According to PET-OMat-S (machine-learned potential), In$_{6}$AuNi$_{2}$Pd [No. 6] has a volume of 20.1 Å³ per atom.

According to PBEsol, a neutral vacancy on the N sublattice in Li$_{14}$P$_{2}$N$_{6}$O$_{3}$ [No. 147] (25-atom cell) has a total spin moment m$_{s}$ of the cell of 1 Bohr magnetons and a maximum atom-resolved spin moment of 0.050 Bohr magnetons.

According to r2SCAN+D3(BJ)+SOC, a substitutional Zn impurity at the W site in orthorhombic tungsten diphosphide (1 in 12) has an average DOS within approximately ±0.4 eV of the Fermi level of 0.210 states/eV per atom.

According to HSE06, a neutral Sb vacancy (site 1 of 8) in In3GaAl4Sb8 [Pm] (32-atom cell) has a calculated energy separation between the highest filled and lowest empty states of 0.000 eV.

According to r2SCAN, a slab cut parallel to the (100) plane of In$_{3}$Ru (about 10 Å thick, with Ga for the outermost In) has a work function φ of 4.33 eV.

According to N12, PtSeTe [No. 164] has an average DOS within approximately ±0.4 eV of the Fermi level of 0.363 states/eV per atom.

According to r2SCAN+D3(BJ)-ATM, a substitutional Ge impurity at the Au site in CuAu$_{3}$ [No. 221] (1 in 24) has an average DOS within approximately ±0.4 eV of the Fermi level of 0.298 states/eV per atom.

According to vdW-DF, a substitutional Ru impurity at the vanadium site in scandium vanadate [No. 15] (1 in 4) has a total spin moment m$_{s}$ of the cell of 1 Bohr magnetons and a maximum atom-resolved spin moment of 0.548 Bohr magnetons.

At the LDA level, the (110) surface plane of Ba$_{2}$CdAsBi [No. 36] (18.3 Å film) shows a calculated E$_{g}$ (direct) of 0.373 eV.

According to Stillinger-Weber (force field), Zn$_{2}$CdSTe$_{2}$ [No. 119] has a lowest optical-branch frequency at the BZ center (negative for an imaginary mode) of 71.01 cm^-1.

At the PBEsol level, a slab cut parallel to the (110) plane of PdMoV$_{2}$ (about 11 Å thick, with Pt for the outermost Pd) shows an average DOS within approximately ±0.2 eV of the Fermi level of 1.050 states/eV per atom.

According to r2SCAN0, GdFeO3-type TiYO$_{3}$ (remark: doubtful) has a calculated largest gap near E$_{F}$ of 3.369 eV. Experiment gives it a band gap of 0.6 eV (single crystal, 4 K, absorption onset).